Task: estimate the r²SCAN result for A15 Cr3Ge.
Answer: largest atomic moment 2.05 μB, magnetisation 0.00 T, size of the spin polarisation at Fermi level 0.0 % and lead of parallel spins over the best other order -74 meV per magnetic atom

Task: estimate the r²SCAN result for L11 CoPt (space group R-3m).
Answer: largest atomic moment 2.09 μB, magnetisation 0.98 T, size of the spin polarisation at Fermi level 63 % and lead of parallel spins over the best other order 110 meV per magnetic atom
Measurements on CoPt (L1_0, P4/mmm) find a saturation magnetisation of 1.02 T. Measurements on CoPt (P4/mmm) find an ordered moment of 1.7 μB (for Co, on a powder).